Simulation summary

GGA-PBE predicts that Cs3TaO8 in I-42m (-1.5% biaxial strain in the (110) plane) has a calculated E$_{gap}$ of 3.2 eV. AM05 gives an ultrathin sheet of SnPtSe$_4$ a calculated E$_{gap}$ of 0.8 eV. In experiments on Pb2O3 (P21/c), the volume is 15.28 Å³/atom (diffraction). GGA-PBE predicts that lead sesquioxide in P2$_1$/c has a cell volume per atom of 16 Å^3/atom. As measured, NaBiF6 (R-3) has a volume of 16.36 Å³/atom (diffraction). MACE-MPA-0 (machine-learned potential) predicts that sodium hexafluorobismuthate in Fm$\bar{3}$m has a cell volume per atom of 23 Å^3/atom. GGA-PBE gives ordered Mg$_{0.5}$Zn$_{0.5}$O in R$\bar{3}$m (+1.5% biaxial strain in the (0001) plane) a cell volume per atom of 10 Å^3/atom. MACE-MPA-0 (machine-learned potential) predicts that CoPd in P3m1 (-0.75% uniaxial strain along [1-100]) has a cell volume per atom of 13 Å^3/atom. r²SCAN gives LiNb$_2$O$_4$ in Fd$\bar{3}$m a cell volume per atom of 11 Å^3/atom. In the lab, YNbO4 (M fergusonite (monoclinic), C2/c) shows a highest zone-centre phonon of 832 cm⁻¹ (Raman-active modes only, Raman spectroscopy). MACE-MPA-0 (machine-learned potential) predicts that YNbO4 in Cmmm (remark: without LO-TO splitting) has a highest Γ-point phonon frequency of 742 cm⁻¹. GGA-PBE gives Cu$_3$Al in P4/mmm a cell volume per atom of 13 Å^3/atom. HSE06@PBE gives SrCaSi in Pnma (+2% biaxial strain in the (001) plane) a calculated E$_{gap}$ of 0.9 eV. PBE+D3(BJ) predicts that P4S3Se3 in Cm (-1.2% biaxial strain in the (001) plane) has an E$_{strained}$ − E$_{unstrained}$ of 2.024 meV per atom and an average of the two in-plane principal stresses (tension taken as positive) of -1.159 GPa. PET-MAD-S 1.6+D3(BJ) (machine-learned potential) predicts that Hf3S4Se2 in P3m1 has a polycrystalline shear modulus in the Voigt-Reuss-Hill approximation of 19.10 GPa, an aggregate Young's modulus Y (VRH) of 47.60 GPa and a ΔE relative to the P$\bar{3}$m1 ordered structure (33% unlike pairs) of -0.248 meV per atom. r²SCAN gives ThCu2Ge2 in P4/nmm a calculated density of 9.534 g/cm^3, a nearest-neighbor distance averaged over all atoms of 2.577 Å, an a-axis length of 4.221 Å, a lattice parameter c of 9.864 Å and an average Ge-site bond length (first coordination sphere) of 2.456 Å. rev-vdW-DF2 predicts that MoSeTe in P-6m2 (-2% biaxial strain in the (0001) plane) has a lowest Γ-point phonon frequency excluding acoustic modes (imaginary reported as negative) of 26.89 cm⁻¹. GGA-PBEsol gives Si$_2$COS in Cc (-0.8% uniaxial strain along [010]) a longest O bond length in the first coordination shell of 1.663 Å and a mean transverse strain ε$_{trans}$ of 0.085 %. PBE0@PBE gives HfPtS2Se2 in P3m1 (+2% uniaxial strain along [1-100], other dimensions held) a calculated min. direct gap of 2.700 eV.